Simulation summary

At the DFT-r2SCAN level, Ti5MnSb3 (P63/mcm) shows a shear modulus of 58 GPa and a modulus of elasticity in tension of 148 GPa.

According to r2SCAN+U, RuVF6 (P-1) has a shear modulus of 34 GPa and a modulus of elasticity in tension of 80 GPa.

According to r2SCAN+D4, V7Se8 (P-3m1, #164) has a shear modulus of 56 GPa and a modulus of elasticity in tension of 137 GPa.

According to DFT-r2SCAN, GdCo (P63/mmc) has a shear modulus of 34 GPa and a modulus of elasticity in tension of 89 GPa.

At the r2SCAN+U+rVV10 level, Ni2Fe2O3(TeO3)2 (P321) shows a shear modulus of 35 GPa and a modulus of elasticity in tension of 88 GPa.

At the r2SCAN+rVV10 level, MgBeB4C4 (Cm, #8) shows a shear modulus of 124 GPa and a modulus of elasticity in tension of 298 GPa.

According to DFT-PBEsol, La20Mn8AgC12Sb7 (Fm-3m) has a shear modulus of 42 GPa and a modulus of elasticity in tension of 105 GPa.

According to r2SCAN+U, KFe2Ge4O11(OH) (P-1, #2) has a shear modulus of 63.8 GPa and a modulus of elasticity in tension of 164 GPa.

According to DFT-r2SCAN, FePt (Imma) has a shear modulus of 84 GPa and a modulus of elasticity in tension of 223 GPa. When FePt (P4/mmm) is measured, the shear modulus is 90.5 GPa (293 K, electromagnetic acoustic resonance) and the Young's modulus is 237.2 GPa (293 K, electromagnetic acoustic resonance).

At the DFT-r2SCAN level, ScBe4C2N (R3m, #160) shows a shear modulus of 198 GPa and a modulus of elasticity in tension of 448 GPa.

At the DFT-r2SCAN level, Fe3NS2 (C2) shows a shear modulus of 30 GPa and a modulus of elasticity in tension of 80 GPa.

According to DFT-r2SCAN, RuIr11 (P-3m1, #164) has a shear modulus of 243 GPa and a modulus of elasticity in tension of 601 GPa.

At the r2SCAN+rVV10 level, V2MoO8 (Pmn2_1, #31) (non-spin-polarized) shows a shear modulus of 45.1 GPa and a modulus of elasticity in tension of 116 GPa.

At the r2SCAN+U level, MgW3O8 (C2/m, #12) shows a shear modulus of 99 GPa and a modulus of elasticity in tension of 257 GPa.

At the DFT-r2SCAN level, FeRu2B (P6_3/mmc, #194) shows a shear modulus of 125 GPa and a modulus of elasticity in tension of 323 GPa.

At the DFT-r2SCAN level, Na4B2O5 (C2/c, #15) shows a shear modulus of 29 GPa and a modulus of elasticity in tension of 74 GPa.

At the DFT-r2SCAN level, RhPdZn2 (Fm-3m, #225) shows a shear modulus of 77 GPa and a modulus of elasticity in tension of 203 GPa.

According to revTPSS, ScPdAuGa (F-43m) has a shear modulus of 18 GPa and a modulus of elasticity in tension of 52 GPa.

At the DFT-r2SCAN level, Li3YMn2Zr2N6 (P3m1, #156) shows a shear modulus of 83 GPa and a modulus of elasticity in tension of 209 GPa.

At the r2SCAN+U level, Ba6Ni3Sc2IrO18 (P3m1) shows a shear modulus of 73 GPa and a modulus of elasticity in tension of 185 GPa.

According to DFT-r2SCAN, PbZn2O4 (Imma) has a shear modulus of 55 GPa and a modulus of elasticity in tension of 147 GPa.

At the DFT-r2SCAN level, BiTi3N3 (P4/nmm, #129) (non-spin-polarized) shows a shear modulus of 69.6 GPa and a modulus of elasticity in tension of 171 GPa.

At the DFT-r2SCAN level, germanium shows a shear modulus of 55 GPa and a modulus of elasticity in tension of 132 GPa. Measurements on it find a shear modulus of 54.5 GPa (isotropic aggregate from single-crystal elastic data) and a Young's modulus of 128 GPa.

According to DFT-r2SCAN, YMgRh2IrZn (Cm, #8) has a shear modulus of 49 GPa and a modulus of elasticity in tension of 134 GPa.

At the r2SCAN+U level, CuCoO2 (P-1, #2) shows a shear modulus of 25 GPa and a modulus of elasticity in tension of 69 GPa.

At the DFT-r2SCAN level, Mn2Tl3As2 (I4/mmm, #139) shows a shear modulus of 16 GPa and a modulus of elasticity in tension of 42 GPa.

According to r2SCAN+rVV10, Na2CuP (Cmcm) has a shear modulus of 24 GPa and a modulus of elasticity in tension of 61 GPa.

According to DFT-PBEsol, Ni3Pd4Ga (Im-3m) has a shear modulus of 40 GPa and a modulus of elasticity in tension of 112 GPa.

At the r2SCAN+rVV10 level, AgZn2InSe4 (P-3m1, #164) shows a shear modulus of 18 GPa and a modulus of elasticity in tension of 49 GPa.

At the r2SCAN+U level, distorted infinite-layer CaFeO2 shows a shear modulus of 48 GPa and a modulus of elasticity in tension of 126 GPa.

According to DFT-r2SCAN, titanium dioxide (Pnma, #62) has a shear modulus of 23 GPa and a modulus of elasticity in tension of 52 GPa. When TiO2 (phase not stated) is measured, the Young's modulus is 282 GPa (bulk). When TiO2 (rutile, P42/mnm) is measured, the shear modulus is 108.1 GPa (isotropic polycrystalline average).

According to DFT-r2SCAN, MnCoAs (F-43m) has a shear modulus of 66 GPa and a modulus of elasticity in tension of 167 GPa.